Simulation summary

- Ga1 Li1 S1 Se1 (I2_12_12_1, orthorhombic), -1.5% biaxial strain in the (001) plane: r²SCAN minimum optical phonon frequency ω_min at the Γ point (imaginary modes negative) 89.42 1/cm, relative permittivity εr (electronic contribution, averaged over directions) 5.005, directionally averaged long-wavelength refractive index 2.237
- Cs1 In1 O2 (R-3m, rhombohedral): r²SCAN (remark: without LO-TO splitting) highest optical phonon frequency at Γ 463 1/cm
- In5 Mg1 O8 (F-43m, cubic): PBEsol theoretical E_gap 0.00 eV
- CsAgAlF6 (C2): HSE06 density of electronic states g(E) within roughly 0.2 eV on either side of the Fermi level 0.544 states/eV per atom
- Au1 F6 Na1 (R-3, rhombohedral): r²SCAN+D3(BJ)-ATM formation energy -1.61 eV per atom
- hexagonal PtSn, +1.5% biaxial strain in the (0001) plane: SG4 minimum optical phonon frequency ω_min at the Γ point (imaginary modes negative) 70.00 1/cm
- In2 Mg1 Se2 Te2 (C2, monoclinic): MACE-MPA-0 (machine-learned potential) formation energy -0.63 eV per atom
- N1 Ru1 W1 (P2/m, monoclinic): r²SCAN+SOC density of electronic states g(E) within roughly 0.2 eV on either side of the Fermi level 0.495 states/eV per atom
- Cu1 Pd2 Zn1 (Fm-3m, cubic), -1.6% biaxial strain in the (110) plane: HSE03 density of electronic states g(E) within roughly 0.2 eV on either side of the Fermi level 0.127 states/eV per atom, energy relative to the unstrained structure 6.182 meV atom⁻¹, average in-plane normal stress (+ tensile, − compressive) -4.691 GPa
- Ag1 Cu3 Mg1 Y1 (R3m, rhombohedral): PET-OMAD-S (machine-learned potential) mean atomic volume 16.2 Å³ per atom
- InPdCu2Sn8 (I4/mmm): PBEsol formation energy -0.07 eV per atom
- K3H2Br (P-3m1): PBEsol bulk elastic modulus 14 GPa
- Cd1 Li2 Mg1 P2 (P-4m2, tetragonal): PBEsol on HSE06 bands with spin–orbit coupling isotropically averaged hole mobility (T = 300 K) 84.38 cm² V⁻¹ s⁻¹, basal-plane hole mobility at 300 K 87.47 cm² V⁻¹ s⁻¹, hole mobility μh along [001] at 300 K 78.20 cm² V⁻¹ s⁻¹
- ZnSe (P42/mnm): PET-MAD-S 1.6 (machine-learned potential) highest zone-center phonon frequency of the computed cell 227.2 1/cm
- PtZn (P4/nmm): r²SCAN+SOC mean atomic volume 14.6 Å³ per atom [experiment: PtZn (P4/mmm): volume 14.40 Å³/atom (diffraction)]
- H5NCl2 (Imm2), at 2 GPa: HSE06+D3 lattice constant a 5.330 Å, unit-cell parameter b 5.661 Å, lattice parameter c 6.647 Å, crystal density 1.490 g/cm³, average nearest-neighbor distance ⟨dNN⟩ 1.214 Å, minimum first-shell coordination distance d_min of H 1.027 Å